orthorhombic Rb2CuAuC4 (#47) | MACE-MPA-0 (machine-learned potential) (remark: doubtful: it relaxed to a cell whose proportions differ from the given one's by over 8%) | V/N 25.1 Å³/atom
monoclinic HfTi2O6 (#5) | LDA+U | V/N 12.4 Å³/atom
rhombohedral BaMgAg2 (#166) | DFT-LDA | V/N 26.2 Å³/atom
rhombohedral InGa4Sb3As2 (#160) | hybrid DFT (HSE06) | V/N 27.7 Å³/atom
orthorhombic Mg2PSb3 (#36) | N12 | V/N 30.2 Å³/atom
orthorhombic BaMnN3 (#63) | hybrid DFT (HSE06) | V/N 14.5 Å³/atom
orthorhombic TiRu2IrAl2 (#65) | BEEF-vdW | V/N 14.0 Å³/atom
orthorhombic sulphur dioxide (#41), at 3 GPa | BEEF-vdW | V/N 16.6 Å³/atom [lab value: SO2 (Aea2) at ambient pressure: volume = 18.45 Å³/atom (143 K, diffraction)]
ScInGaAl3P6 (P3) | r2SCANh | V/N 22.1 Å³/atom
rhombohedral RbK2Ag3Sb2 (#166) | rev-vdW-DF2 | V/N 31.7 Å³/atom
monoclinic Sn3Ge3Se2Te4 (#8), at 6 GPa | rVV10 | V/N 26.5 Å³/atom
cubic Cs2SrCdCl6 (#225), -0.8% biaxial strain in the (110) plane | hybrid DFT (HSE06) | V/N 32.7 Å³/atom
cubic perovskite BaNbO3 (Pm-3m) | OFR2 | V/N 13.6 Å³/atom [lab value: volume = 13.18 Å³/atom (diffraction)]
tetragonal Ga2SiSe (#122), -0.5% biaxial strain in the (100) plane | SevenNet-l3i5 (machine-learned potential) | V/N 24.6 Å³/atom
monoclinic Sc2BN3 (#12) | r2SCAN+D3(BJ)-ATM | V/N 10.7 Å³/atom
NiAuCu2 (R3m) | DFT (r2SCAN) | V/N 13.1 Å³/atom
monoclinic Pb6SSe5 (#12), -0.5% biaxial strain in the (100) plane | HISS | V/N 28.5 Å³/atom
tetragonal ScSnTe (#129) | PET-OMat-S (machine-learned potential) | V/N 25.3 Å³/atom
CaAlSnGe2 (Cm) | DFT (PBEsol) | V/N 23.5 Å³/atom
ZrCo2Sb2 (I4/mmm) | HSE12 (remark: doubtful: it relaxed to a cell whose proportions differ from the given one's by over 8%) | V/N 18.5 Å³/atom
hexagonal AuGaO2 (#194) | optB88-vdW | V/N 12.4 Å³/atom
orthorhombic lithium ozonide (#44) | SCAN+rVV10 | V/N 9.0 Å³/atom [lab value: volume = 9.78 Å³/atom (diffraction)]
trigonal Ti6In2N (#164) | HSE12s | V/N 16.1 Å³/atom
4H-silicon carbide | PET-OMAD-S (machine-learned potential) | V/N 10.4 Å³/atom [lab value: SiC (R3m): volume = 10.33 Å³/atom (diffraction)]